- TiRuNiAl (F-43m): r²SCAN+rVV10 (remark: doubtful: the average over energy may be far from the value at the Fermi level itself, and can even change the other way) density of electronic states g(E) within roughly 0.2 eV on either side of the Fermi level 0.712 states/eV per atom
- Ba5Sb3P (Cmc21): DFT-r2SCAN mean nearest-neighbor distance dNN(Sb) 3.181 Å
- D022 TaAl3 (I4/mmm), -1.5% biaxial strain in the (100) plane: PBEsol+SOC frequency of the lowest Γ-point optical mode (negative values denote imaginary frequencies) 170.3 cm^-1
- LiNbO3-type ZnTiO3 (R3c): DFT-HSE06 computed VBM–CBM gap 4.64 eV; vs experiment: ZnTiO3 (R-3): band gap = 3.06 eV
- wurtzite AlSb (P63mc), biaxially strained by -2.25% in the (0001) plane: PET-MAD-S 1.6 (machine-learned potential) average lattice thermal conductivity at room temperature 38.63 W/(m·K), phonon thermal conductivity perpendicular to the c-axis at room temperature 37.14 W/(m·K), c-axis κ_lat at room temperature 41.61 W/(m·K), κl,avg (300 K, no isotope scattering) 39.47 W/(m·K); vs experiment: unstrained AlSb (F-43m): thermal conductivity = 57 W/(m K) (300 K, handbook value), thermal conductivity = 0.6 W/(cm K), or 60 W/(m K) (298 K, lattice part); unstrained AlSb (zincblende, F-43m): thermal conductivity = 0.56 W/(cm K) (300 K)
- RuRh2Al3 (P4/mmm): DFT-PBEsol resistivity ρ at 300 K 5.2 μΩ·cm
- KBrF2 (R-3m): DFT-HSE06 heat of formation -1.83 eV atom⁻¹
- gittinsite (CaZrSi2O7): DFT-PBEsol heat of formation -3.16 eV atom⁻¹